Simulation summary

We ran HSEsol on Tl2GeO3 in P-1 and found that its calculated band gap E_g is 2.45 eV. We ran HSE06+D3 on Cs3LiMgGaAs3 in Aem2 and found that its calculated band gap E_g is 1.54 eV. When hexagonal NaTaSe2 in P63/mmc is calculated with G0W0 with spin-orbit coupling, the calculated band gap E_g is 1.03 eV. We ran PBE0 on Ba23Sr6CuO30 in P1 and found that its calculated band gap E_g is 3.26 eV. We ran HSE06 on monoclinic MnTi2O6 in P21/c and found that its calculated band gap E_g is 2.34 eV. When ScMn6Sn6 in P6/mmm is calculated with r2SCAN, the calculated band gap E_g is 0.00 eV. We ran HSE06 on triclinic SrSn3O7 in P-1 and found that its calculated band gap E_g is 2.55 eV. When tetragonal In24GeBi22Te in P-4m2 is calculated with r2SCAN+rVV10, the calculated band gap E_g is 0.00 eV. When Mg16Ti15WO48 in P1 (no spin) is calculated with r2SCAN, the calculated band gap E_g is 0.00 eV. In experiments on InS (Pnnm), the band gap is 1.9 eV (single crystal, 300 K, optical measurements). When monoclinic InS in C2/c (spin-restricted) is calculated with r2SCAN+rVV10, the calculated band gap E_g is 1.18 eV. We ran HSE06 on hexagonal SrNiO3 in P63/mmc and found that its calculated band gap E_g is 3.02 eV. When monoclinic NbReO6 in P21/m is calculated with HSE06, the calculated band gap E_g is 2.17 eV.